First-principles data

Na3MnF6 [P-1] / r2SCAN+U / E_f -2.95 eV atom⁻¹
dipotassium sodium hexafluoroaluminate [#225] / PBE0 / net magnetization 0.00 μB/atom
Zr2TaB6 [#191] / r2SCAN / G 224.6 GPa / elastic modulus (E) 526 GPa
YBiO2I2 [#99] / r2SCAN+rVV10 / atomic volume 24.2 Å³ per atom
K2CuNiF6 [#139] / r2SCAN+U / largest atom-resolved magnetic moment 1.70 Bohr magnetons / net magnetization 0.00 T
Ba3CoO5 [#140], pH: 7 / a Pourbaix diagram (r2SCAN+U, with tabulated energies of ions and oxides) / Pourbaix decomposition energy at pH 7 and 1.23 V 0.65 eV atom⁻¹ / fraction of non-O, non-H atoms dissolved or released as gas at pH 7 and 1.23 V 75 % / V(O-containing solid products)/V(parent) at pH 7, E = 1.23 V 0.2
Co2F7 [#8] / r2SCAN / E_f -1.91 eV atom⁻¹
half-Heusler LiBeAs / r2SCAN+rVV10 / bulk modulus K 70 GPa
K2Ti6O12S [#12] / r2SCAN+rVV10 / G 24 GPa / elastic modulus (E) 62 GPa
ScTaMoO7 [P31c] / r2SCAN / E_f -2.82 eV atom⁻¹
potassium tetrafluoromanganate(II) [#139] / r2SCAN / largest atom-resolved magnetic moment 4.18 Bohr magnetons / net magnetization 0.00 T / ferromagnetic stabilization energy relative to the lowest competing magnetic order -38 meV per magnetic atom [experimental value: ordered moment 4.54 μB (K2NiF4 type, single crystal, for Mn, 4.2 K, neutron scattering)]
CsCrSe2 [#166], double counting: following, kelvin: 600 / PBEsol+DMFT at 600 K, paramagnetic / theoretical energy gap of the paramagnetic state from dynamical mean-field theory 1.4 eV / largest screened local moment along one axis from paramagnetic DMFT 3.3 Bohr magnetons / maximum DMFT instantaneous local moment √⟨m_z²⟩ 3.46 Bohr magnetons